Calculations on tetragonal Cu$_{2}$S$_{2}$Sr (I4/mmm, no. 139) with r2SCAN+D4 yield a calculated smallest valence-to-conduction band gap at the same k-point of 1.498 eV. Calculations on orthorhombic ordered TiW$_{0.5}$Mo$_{0.5}$SSe$_{3}$ (Pmm2, no. 25) ((010)-plane biaxial strain: -1%) with HISS+SOC yield a density of states within about 0.4 eV of the Fermi energy of 0.230 states/eV per atom. Calculations on tetragonal CdPtW (P4/nmm, no. 129) ((001)-plane biaxial strain: -1.5%) with WC yield a density of states within about 0.2 eV of the Fermi energy of 0.421 states/eV per atom. Calculations on HgIn2Te4 (P-42m) with r2SCAN yield an enthalpy of formation of -0.41 eV per atom. With MACE-MPA-0 (machine-learned potential), we obtain for tetragonal Ga$_{2}$S$_{4}$Sb (I4/m, no. 87) a bulk modulus B$_{0}$ of 15 GPa. Calculations on tetragonal ordered Sc$_{0.4}$In$_{0.2}$Ga$_{0.4}$N (I4mm, no. 107) with HSE06 yield a volume per atom of 10.9 Å^3/atom. Calculations on monoclinic Fe$_{2}$O$_{7}$Sb$_{2}$ (C2/m, no. 12) with rev-vdW-DF2 (remark: not the ground state) yield a density of states within about 0.4 eV of the Fermi energy of 0.496 states/eV per atom, a spin polarisation near the Fermi level of -89.17 % and a largest on-site spin moment of 3.693 μB. With RS-DDH, we obtain for tetragonal MgNaRbSe$_{2}$ (I$\bar{4}$m2, no. 119) a calculated smallest valence-to-conduction band gap at the same k-point of 3.645 eV. With r2SCAN+D3(BJ), we obtain for tetragonal Cd$_{2}$GaNaS$_{4}$ (I$\bar{4}$2m, no. 121) a directionally averaged hole effective mass (harmonic mean) of 0.514 mₑ. Calculations on enargite (AsCu$_{3}$S$_{4}$) with HSE06 (remark: doubtful: the result may owe much to the strain of another method's geometry) yield a calculated smallest valence-to-conduction band gap at the same k-point of 0.979 eV. When it is measured, the smallest direct gap is 1.44 eV (optical and photocurrent spectra). With HSE06, we obtain for cubic CdLi$_{2}$Sn (F$\bar{4}$3m, no. 216) a lowest Γ-point phonon frequency excluding acoustic modes (imaginary reported as negative) of 128.0 cm-1. With LDA, we obtain for Sr3MgIn2 (P4/mmm) (remark: doubtful: it includes the strain energy of another functional's geometry) an enthalpy of formation of -0.34 eV per atom. Calculations on trigonal ordered Mg$_{0.25}$Zn$_{0.75}$S (P3m1, no. 156) with HSE06 yield a mass density of 3.505 g/cc, an average nearest-neighbor distance of 2.361 Å, a lattice constant a of 3.877 Å, a lattice constant c of 12.69 Å and a Zn-site bond length averaged over the 4 nearest neighbours of 2.363 Å. Calculations on tetragonal CdLi$_{2}$O$_{4}$Pb (I$\bar{4}$2m, no. 121) with PBEsol (remark: doubtful) yield a directionally averaged hole effective mass (harmonic mean) of 2.416 mₑ. Calculations on trigonal As$_{3}$Ga$_{5}$InP$_{3}$ (P3m1, no. 156) with PBEsol yield an enthalpy of formation of -0.29 eV per atom. Calculations on trigonal N$_{4}$Y$_{3}$Zr$_{2}$ (P$\bar{3}$m1, no. 164) with PBEsol yield a volume per atom of 14.8 Å^3/atom. With r2SCAN, we obtain for tetragonal Ag$_{2}$AuBaPt (I4mm, no. 107) an e-ph resistivity at 300 K (I ∥ ab) of 18.36 micro-ohm cm, a ρ$_{ph}$(300 K) along c of 10.35 micro-ohm cm, an electron-phonon coupling constant λ of 0.237 and an electronic mean free path ℓ at 300 K of 14.41 nm. Calculations on orthorhombic Ca$_{3}$GeO (Imma, no. 74) ((001)-plane biaxial strain: +0.75%) with MACE-MPA-0+D3(BJ) (machine-learned potential) yield a volume per atom of 21.2 Å^3/atom. When unstrained Ca3GeO (Pm-3m) is measured, the volume is 21.14 Å³/atom (diffraction). Calculations on tetragonal HfMoPdTi (P4mm, no. 99) with PBEsol yield a bulk resistivity at room temperature of 19.9 micro-ohm cm. Calculations on MgZn2SeTe2 (Imm2) with PET-OMAD-S+D3(BJ) (machine-learned potential) yield a volume per atom of 26.5 Å^3/atom. With LDA+SOC, we obtain for trigonal AuIn$_{2}$Pd (P$\bar{3}$m1, no. 164) a density of states within about 0.2 eV of the Fermi energy of 0.422 states/eV per atom and a Fermi velocity averaged over the Fermi surface of 8.879 10⁵ m/s. Calculations on rhombohedral Ba$_{2}$LaO$_{6}$Ru (R$\bar{3}$, no. 148) with PBEsol (remark: not the ground state; without LO-TO splitting) yield a top zone-centre optical mode of 730 cm-1. Calculations on tetragonal Mo$_{3}$Ti (P4/mmm, no. 123) with SG4 yield a density of states within about 0.2 eV of the Fermi energy of 0.793 states/eV per atom and a Fermi velocity averaged over the Fermi surface of 5.518 10⁵ m/s. With PBEsol, we obtain for LaMnCo2 (R-3m) a net spin moment of 0.85 μB/atom. With r2SCAN+rVV10+SOC, we obtain for tetragonal CsF$_{5}$Pb$_{2}$ (I4/mmm, no. 139) (uniaxial strain ∥ [100]: -1.6%) a volume per atom of 18.4 Å^3/atom. With r2SCAN+rVV10, we obtain for monoclinic O$_{4}$Sn$_{3}$ (P2$_{1}$/c, no. 14) (+3.6% equibiaxial strain in (100), other strain components zero) a lowest Γ-point phonon frequency excluding acoustic modes (imaginary reported as negative) of 73.81 cm-1. With HSE06+D3(BJ), we obtain for monoclinic Hf$_{2}$SSe$_{5}$Sn (Cm, no. 8) (uniaxial strain ∥ [010]: +1%) a calculated band gap of 0.40 eV. Calculations on trigonal Ag$_{2}$CaGe$_{2}$Y (P$\bar{3}$m1, no. 164) with HSE06 yield a lowest Γ-point phonon frequency excluding acoustic modes (imaginary reported as negative) of -33.34 cm-1. With rSCAN, we obtain for cubic AlBaH$_{6}$Na (F$\bar{4}$3m, no. 216) an enthalpy of formation of -0.41 eV per atom. With PET-OMAD-S (machine-learned potential), we obtain for rhombohedral ordered Sc$_{0.5}$Al$_{0.5}$N (R3m, no. 160) ((0001)-plane biaxial strain: +1%) a lowest Γ-point phonon frequency excluding acoustic modes (imaginary reported as negative) of 169.3 cm-1, an average κ$_{L}$ at 300 K of 73.81 W/m·K, a lattice thermal conductivity perpendicular to the c axis at 300 K of 85.11 W/m·K, a lattice contribution to the c-axis thermal conductivity at 300 K of 51.19 W/m·K and a directionally averaged lattice thermal conductivity at 300 K without isotope scattering of 73.87 W/m·K. Calculations on monoclinic F$_{4}$H$_{2}$Hg (C2/m, no. 12) with PBE0 yield a calculated smallest valence-to-conduction band gap at the same k-point of 5.531 eV. With HSE06, we obtain for tetragonal Cu$_{2}$RhTi (P4/nmm, no. 129) a volume per atom of 13.5 Å^3/atom.